Crystal; Space group; System; Method; Remark; Result; measured
thorianite (thorium dioxide); -; -; r²SCAN; -; electron effective mass m* 1.57 m0; -
MgCd2ZnS4; P3m1; +0.5% biaxial strain in the (0001) plane; HSE06@PBE; -; calculated energy gap 2.63 eV; -
B1 rubidium bromide; -; -1% biaxial strain in the (001) plane; PBE0@PBE; -; calculated min. direct gap 6.298 eV; unstrained RbBr (rocksalt, Fm-3m): band gap 7.4 eV
iron carbonate; R-3c; at 5 GPa; GGA-PBEsol; -; mean atomic volume 9.0 A^3/atom; FeCO3 (R-3c) at ambient pressure: volume 9.75 Å³/atom (diffraction)
MoSnS2Te2; -; sheet; GGA-PBEsol; doubtful; WF 4.73 eV; -
Pb3ZrTi2O9; Cmmm; at 5 GPa; r²SCAN; -; calculated min. direct gap 2.464 eV; -
WAl3N2; Imm2; -; GGA-PBE; -; DOS near EF (about ±0.2 eV) 0.457 states/eV per atom; -
cubic spinel cadmium indate; -; -; optB88-vdW; doubtful; hole conductivity effective mass (directional harmonic mean) 3.443 m0; -
MgGeN2; P3m1; -1.5% biaxial strain in the (0001) plane; MS2; -; mean atomic volume 11.8 A^3/atom; -
InGaO3; R32; -1.5% biaxial strain in the (11-20) plane, other dimensions held; optB88-vdW; -; calculated energy gap 1.56 eV; unstrained InGaO3 (β-Ga2O3 type, C2/m): band gap 3.3 eV (approximate)
ordered CdS0.5Se0.5; P-6m2; -1.2% biaxial strain in the (0001) plane; GGA-PBEsol; -; "ΔE vs. the undeformed cell 2.366 meV atom⁻¹; average of the two in-plane principal stresses (tension taken as positive) -1.480 GPa"; -
rock-salt hafnium nitride; Fm-3m; -; revPBE; -; "DOS near EF (about ±0.2 eV) 0.302 states/eV per atom; average electron speed at the Fermi level 10.93 10⁵ m/s"; -
ordered RuGe0.25Si0.75; R3; -; PET-OMat-S (machine-learned potential); -; ΔHf -0.51 eV/atom; -
GaVC2; P3m1; -; GGA-PBE; -; "unit cell dimension a 3.286 Å; cell length c 15.82 Å; ρ 4.873 g/cc; mean distance to the closest neighbouring atom 1.932 Å"; -
half-Heusler yttrium platinum antimonide; -; -1% biaxial strain in the (001) plane; GGA-PBE; -; mean atomic volume 23.9 A^3/atom; unstrained YPtSb (F-43m): volume 23.05 Å³/atom (diffraction)
Ta2W2Mo; Fmm2; -0.8% uniaxial strain along [001]; GGA-PBEsol; -; calculated energy gap 0.00 eV; -
Al3PSb2; I-4m2; -; SevenNet-0 (machine-learned potential); -; mean atomic volume 26.5 A^3/atom; -
WSeS; P-6m2; -1.2% biaxial strain in the (0001) plane; DFT-LDA; -; electron effective mass m* 0.51 m0; -
VMo2Si6; Fmmm; +3% biaxial strain in the (100) plane, other dimensions held; GGA-PBE; -; "DOS near EF (about ±0.2 eV) 0.370 states/eV per atom; ΔE vs. the undeformed cell 35.33 meV atom⁻¹; average of the two in-plane principal stresses (tension taken as positive) 13.08 GPa"; -
VGe2Sb; R3m; -; DFT-LDA; -; "DOS near EF (about ±0.2 eV) 0.729 states/eV per atom; average electron speed at the Fermi level 2.505 10⁵ m/s"; -
GaAlP2; R3m; +2.4% shear strain between [0001] and [1-100]; GGA-PBEsol; -; electron effective mass m* 0.26 m0; -
Ba2TiSnO6; P4/mmm; +1.5% biaxial strain in the (001) plane, other dimensions held; DFT-LDA; -; "ΔE vs. the undeformed cell 7.695 meV atom⁻¹; average of the two in-plane principal stresses (tension taken as positive) 6.101 GPa"; -
LaLuSc2O6; P-3m1; +1% biaxial strain in the (0001) plane, other dimensions held; LAK; -; electron effective mass m* 0.96 m0; -
ordered Zr0.25Ti0.75Si0.75Ge0.25; Pm; -0.75% biaxial strain in the (001) plane; GGA-PBE; -; "longest Ge–neighbour distance in the first coordination sphere 2.833 Å; strain perpendicular to the (001) plane 0.675 %"; -